Calculated properties

| compound | space group | case | method | remark | highest-frequency Γ mode without LO–TO splitting [cm-1] | measured |
|---|---|---|---|---|---|---|
| SrRu2O6 | P-31m | - | LDA | without LO-TO splitting | 672 | highest zone-centre phonon = 632.5 cm⁻¹ (layered hexagonal, Ru honeycomb, powder, 300 K, polarized Raman) |
| AsB5N2P2 | I-4m2, No. 119 | - | PET-OMat-S (machine-learned potential) | without LO-TO splitting | 907 | - |
| ordered PbGe0.5Si4.5 | P3m1, No. 156 | - | PET-MAD-S 1.6 (machine-learned potential) | without LO-TO splitting | 476 | - |
| AlAsGa3N3 | Pm, No. 6 | under biaxial strain of -1.2% in the (001) plane | PBEsol | without LO-TO splitting | 636 | - |